First-principles data

compound & symmetry & case & method & remark & V/N [A^3/atom] & expt. \\
\hline
TiNbSiGe & Pmm2 & - & r²SCAN & - & 15.8 & - \\
In3AlAs4 & P3m1 & - & PBEsol & - & 26.8 & - \\
ZnPdMn$_{2}$ & P4/mmm, No. 123 & - & PBE & not the ground state & 14.7 & - \\
ZrW$_{2}$HfO$_{8}$ & P2/m, No. 10 & - & AM05 & - & 11.9 & - \\
MoW$_{2}$S$_{5}$Se & Cm, No. 8 & -2% uniaxial strain along [010] & PBE+D3(BJ) & - & 17.6 & - \\
LiK$_{5}$Se$_{3}$ & P-62m, No. 189 & - & PBE & - & 36.1 & - \\
TlCsBrF$_{2}$ & Imm2, No. 44 & +2% uniaxial strain along [001] & LDA & - & 25.2 & - \\
ZrHf2NbN4 & Cmmm & -2.4% uniaxial strain along [010] & PBE & - & 11.3 & - \\
tetragonal PbTiO3 & P4mm & -3% biaxial strain in the (001) plane & SCAN & - & 13.1 & unstrained PbTiO3 (P4mm): volume 12.63 Å³/atom (diffraction) \\
TiCu$_{2}$Ag & F-43m, No. 216 & - & EAM (force field) & - & 15.2 & - \\
WIrO$_{5}$ & Amm2, No. 38 & -0.8% biaxial strain in the (001) plane & MACE-MPA-0 (machine-learned potential) & - & 13.5 & - \\
InTe & R3m, No. 160 & - & LDA & - & 33.2 & InTe (Fm-3m): volume 29.22 Å³/atom (diffraction) \\
Sn$_{3}$S$_{5}$Se & P3m1, No. 156 & -2.25% biaxial strain in the (0001) plane & PBE+D3(BJ) & - & 22.4 & - \\
Sn3Si5C4Ge4 & P3m1 & at 2.5 GPa & PET-OMAD-S (machine-learned potential) & - & 17.0 & - \\
GaInAsSb & R3m, No. 160 & - & PBE & - & 29.8 & - \\
Zr3GeO8 & I-42m & - & PET-OMat-S (machine-learned potential) & - & 11.2 & volume 10.91 Å³/atom (diffraction) \\